Calculated properties

When La (space group I-43m) is calculated with r2SCAN+rVV10, the mean atomic volume is 35.3 Å3/atom. Experiment gives La (Fm-3m) a volume of 37.03 Å³/atom (diffraction).